Simulation summary

Cu₃In₂AlO₆ (No. 12) / SevenNet-0 (machine-learned potential) / cell volume per atom: 12.9 A^3/atom
zinc-blende aluminum phosphide (No. 216) / PBE+D3(BJ) / cell volume per atom: 20.3 A^3/atom
In2NP (P3m1) / SevenNet-0 (machine-learned potential) / cell volume per atom: 20.9 A^3/atom
aluminum phosphate (No. 82) / DFT (PBE) / cell volume per atom: 15.8 A^3/atom [experimental value: AlPO4 (P3121): volume = 12.86 Å³/atom (diffraction)]
TlAlH₄ (No. 140), (001) biaxial strain, ε = +4.5% / PW91 / cell volume per atom: 12.6 A^3/atom
TaMoTe₄ (No. 187) / rev-vdW-DF2 / cell volume per atom: 26.1 A^3/atom
Mn₂SeTe (No. 156) / DFT (PBE) (remark: not the ground state) / cell volume per atom: 29.1 A^3/atom
BaPbRu2O6 (P42/mcm) / DFT (PBEsol) / cell volume per atom: 12.4 A^3/atom
VNb₂TaO₈ (No. 10), uniaxial strain ε = +1% along [100] / MACE-MPA-0 (machine-learned potential) / cell volume per atom: 12.2 A^3/atom
RuAl₂ (No. 139), uniaxial strain ε = -1% along [100] / MACE-MPA-0 (machine-learned potential) / cell volume per atom: 13.7 A^3/atom
B3 magnesium sulfide / r2SCAN+D4 / cell volume per atom: 22.4 A^3/atom [experimental value: MgS (Fm-3m): volume = 17.61 Å³/atom (diffraction)]
WMoS₄ (No. 187), (0001) biaxial strain, ε = -2% / GFN1-xTB (tight binding) (remark: doubtful: it relaxed to a cell whose proportions differ from the given one's by over 8%) / cell volume per atom: 16.7 A^3/atom
MgZnO₂ (No. 166) / PET-OMat-S+D3(BJ) (machine-learned potential) / cell volume per atom: 9.6 A^3/atom
Sn₂Si₅Ge₇ (No. 44), Imm2 atomic arrangement with 43% mixed pairs / DFT (r2SCAN) / cell volume per atom: 23.2 A^3/atom
ScBN₂ (No. 8) / rev-vdW-DF2 / cell volume per atom: 9.6 A^3/atom
VTe (Cmcm) / DFT (PBEsol) / cell volume per atom: 20.7 A^3/atom [experimental value: VTe (P63/mmc): volume = 20.61 Å³/atom (diffraction)]